DFT results

## Al4InP3Se3 in Pmm2
r2SCAN+D3(BJ)-ATM results
formation energy per atom: -0.8 eV atom⁻¹

## LiMgInO3 in Imm2
PBEsol results
remark: doubtful
harmonic average of the effective mass of holes over crystal directions: 1.126 m₀

## Cs2TlInCl4 in P2/m
LDA results
remark: without LO-TO splitting
ω_max(Γ): 156 cm-1

## Ca2LaO3 in P-3m1
PBEsol results
minimum optical phonon frequency ω_min at the Γ point (imaginary modes negative): 117.5 cm-1

## Sr2Cr3As2O2 in I-4m2, (001) in-plane biaxial strain of -2%
r2SCAN results
remark: without LO-TO splitting
ω_max(Γ): 546 cm-1

## barium fluosilicate (BaSiF6) in Fm-3m
SevenNet-0 (machine-learned potential) results
polycrystalline shear modulus in the Voigt-Reuss-Hill approximation: 13.22 GPa
Hill Young's modulus EH: 35.65 GPa
C11: 94.28 GPa
C12: 11.64 GPa
C44: 4.61 GPa
Poisson's ratio (Voigt–Reuss–Hill average): 0.348

## HfNb2WO10 in P4mm
r2SCAN+rVV10 results
formation energy per atom: -2.8 eV atom⁻¹

## HfNb3V2N6 in P3m1
PET-OMAD-S (machine-learned potential) results
remark: without LO-TO splitting
ω_max(Γ): 683 cm-1

## Pb2CdI6 in P-31m, (0001) in-plane biaxial strain of -2.25%
PET-OMAD-S+D3(BJ) (machine-learned potential) results
minimum optical phonon frequency ω_min at the Γ point (imaginary modes negative): 14.01 cm-1

## YAgZnAl2 in I4mm
HSE12s results
atomic volume: 19 Å3/atom

## 2H-niobium(IV) sulfide, under uniaxial strain of +3% in the [11-20] direction, other dimensions fixed
rVV10 results
remark: without LO-TO splitting
ω_max(Γ): 369 cm-1
measured: unstrained NbS2 (3-layer polytype, R3m): highest zone-centre phonon 450 cm⁻¹ (Raman spectroscopy)

## Mg3Si2 in P4/mbm
PBEsol results
atomic volume: 19 Å3/atom

## La2Co4Sb3As in Amm2
WC results
remark: doubtful: it includes the strain energy of another functional's geometry
formation energy referenced to the I4/mmm phases of LaCo2As2 and LaCo2Sb2: 0.919 meV atom⁻¹

## Ta2WCo in Fm-3m
SevenNet-0 (machine-learned potential) results
B0: 243 GPa

## MnFeB2 in Amm2, (001) in-plane biaxial strain of +1.5%
r2SCAN results
atomic volume: 8 Å3/atom

## SrPtAuZn in R3m
MACE-MPA-0 (machine-learned potential) results
formation energy per atom: -0.6 eV atom⁻¹

## MnSF in P3m1
r2SCAN results
remark: not the ground state
magnetic moment per atom: 1.3 μB per atom

## Ca2Ga3 in Immm
PBEsol results
formation energy per atom: -0.5 eV atom⁻¹

## Mg2ScPt3 in P4/mmm
vdW-DF-cx results
density of electronic states g(E) within roughly 0.2 eV on either side of the Fermi level: 0.298 states/eV per atom

## TiTaMoRu in P4mm
PBEsol+SOC results
density of electronic states g(E) within roughly 0.2 eV on either side of the Fermi level: 0.725 states/eV per atom
average Fermi velocity: 4.025 10⁵ m/s

## ordered Mg0.5Zn0.5O in R3m, +3.6% biaxial strain in (10-10), no Poisson relaxation
evGW0@r2SCAN results
computed band gap Eg: 3.6 eV
measured: Mg0.5Zn0.5O (alloy): band gap 4.5 eV (film, metastable solid solution)

## Li4CuNI2 in Immm
PBEsol results
remark: doubtful
ε∞ (isotropic average): 5.192
static refractive index n(0) averaged over directions: 2.279

## Nb10SnPb in C2/m, -2.25% uniaxial strain along [100]
HSEsol results
density of electronic states g(E) within roughly 0.4 eV on either side of the Fermi level: 0.623 states/eV per atom
E_strain: 4.122 meV atom⁻¹
uniaxial normal stress (compression negative): -3.108 GPa

## KFePb2O6 in R3
HSE06 results
remark: not the ground state; doubtful: it relaxed to a cell whose proportions differ from the given one's by over 8%
maximum spin magnetic moment on a single atom: 2.704 μ_B